DFT results

## C4Si in R3m, uniaxially strained by +1.2% along [0001]
MEAM (force field) results
strain energy per atom: 1.920 meV atom⁻¹
uniaxial normal stress (compression negative): 7.475 GPa

## Mo2VSe2Te4 in P3m1, lattice parameters set to HfMo2Se2Te4 values
rVV10 results
total magnetic moment per atom: 0.12 μ_B/atom

## K2LaNb5O15 in P4/mbm, -1.2% biaxial strain in the (001) plane
PBEsol results
remark: without LO-TO splitting
top zone-centre optical mode: 933 1/cm

## Al2Tl4Ca3 in C2/m
PET-MAD-S 1.6 (machine-learned potential) results
remark: without LO-TO splitting
top zone-centre optical mode: 231 1/cm

## Mo2TiSi3C6 in P3m1
LDA results
remark: doubtful: the average over energy may be far from the value at the Fermi level itself, and can even change the other way
density of states within about 0.4 eV of the Fermi energy: 0.408 states/eV per atom

## Pd4AuCuSn4 in Pm
BEEF-vdW results
calculated VBM–CBM gap: 0.00 eV

## Ir7Al in Fm-3m
HSE06 results
remark: doubtful: it includes the strain energy of another functional's geometry
formation enthalpy: -0.29 eV atom⁻¹

## ZnCd2Se2Te in I-4m2
PBEsol results
effective mass of electrons: 0.06 m_e

## GeBiSbS4, sheet
optB88-vdW results
effective mass of electrons: 0.17 m_e

## Co2La2MgLiSi4 in C222
HSE06 results
remark: doubtful
density of states within about 0.2 eV of the Fermi energy: 0.230 states/eV per atom
spin polarisation in the vicinity of the Fermi level: -5.41 %

## Tl2Ti6O in Fm-3m
PBEsol results
bulk elastic modulus: 140 GPa

## ZnNi2Sc3 in P4/mmm
PBEsol results
calculated VBM–CBM gap: 0.00 eV

## orthorhombic inverse perovskite Ca3SiO in Pnma
r²SCAN results
formation enthalpy: -1.64 eV atom⁻¹

## Mn2CoGe in P4/mmm, -1.5% biaxial strain in the (001) plane
PBEsol+SOC results
density of states within about 0.2 eV of the Fermi energy: 0.910 states/eV per atom
largest local spin magnetic moment μ_spin: 2.140 μ_B
largest magnitude of the atomic orbital moment μ_L: 0.045 μ_B

## Zr2CoIn8 in P4/mmm
r²SCAN results
crystal density: 8.198 g/cc
average distance from each atom to its closest neighbor: 2.922 Å
unit cell dimension a: 4.482 Å
unit-cell parameter c: 11.70 Å
average distance from the Zr site to its 12 nearest neighbors: 3.152 Å

## CaMnO3 in Pm-3m
PET-OMat-S (machine-learned potential) results
remark: not the ground state
mean atomic volume: 11.0 Å³ per atom

## C2H10BN in P21/c
HSE06+D3 results
remark: doubtful
hole effective mass (harmonic mean over directions): 2.763 m_e

## Sc2C2N4O in C2/c
HSE06+BSE results
binding energy E_b of the lowest-energy direct exciton: 0.455 eV
RI at 589 nm (incl. excitons): 2.519

## CrSCl in P3m1
r2SCAN+rVV10 results
total magnetic moment per atom: 1.00 μ_B/atom

## Ga5Mn2Hf in I4/mmm, without spin polarization
r²SCAN results
mean atomic volume: 14.5 Å³ per atom

## C2N4O4S3 in C2/c
r2SCAN+rVV10 results
mean atomic volume: 14.6 Å³ per atom
experiment: volume = 15.61 Å³/atom (293 K, diffraction)

## MnAuHf in I4mm
HSE06 results
remark: not the ground state
calculated VBM–CBM gap: 0.00 eV

## Ba2Ni2Pd2Sb3 in I-4m2
r²SCAN results
density of states within about 0.2 eV of the Fermi energy: 0.535 states/eV per atom
Hill shear modulus: 29.38 GPa
Young's modulus (Voigt–Reuss–Hill average): 77.47 GPa
elastic tensor component C11: 111.2 GPa
elastic tensor component C12: 44.31 GPa
elastic tensor component C13: 52.77 GPa

## Mo4Al in I4/m
HSE06 results
density of states within about 0.2 eV of the Fermi energy: 0.425 states/eV per atom
Hill shear modulus: 126.5 GPa
Young's modulus (Voigt–Reuss–Hill average): 323.7 GPa
elastic tensor component C11: 412.2 GPa
elastic tensor component C12: 146.4 GPa
elastic tensor component C13: 166.6 GPa

## Bi2Sn3Se3Te3 in C2/m, +2% biaxial strain parallel to (010)
EV93 results
density of states within about 0.4 eV of the Fermi energy: 0.297 states/eV per atom

## TiPt2Al5 in I4/mmm
PBEsol results
mean atomic volume: 15.0 Å³ per atom

## Zn6PbTe7 in R3m
PBEsol results
mean atomic volume: 29.9 Å³ per atom

## Cu2BaSi in R3m
r2SCAN+rVV10 results
mean atomic volume: 21.3 Å³ per atom

## AlTi4C2Se in P-6m2
GAM results
formation enthalpy: -0.42 eV atom⁻¹

## Zn3HgSe3Te in P3m1
PET-OMat-S (machine-learned potential) results
mean atomic volume: 26.7 Å³ per atom

## Sn2Co4MnTi in P4/nmm
PBEsol+DMFT results
calculated VBM–CBM gap: 0.00 eV

## CdBa2Se2F2 in P-4m2
HSE06+BSE results
median photon energy hν for optical transitions: 6.058 eV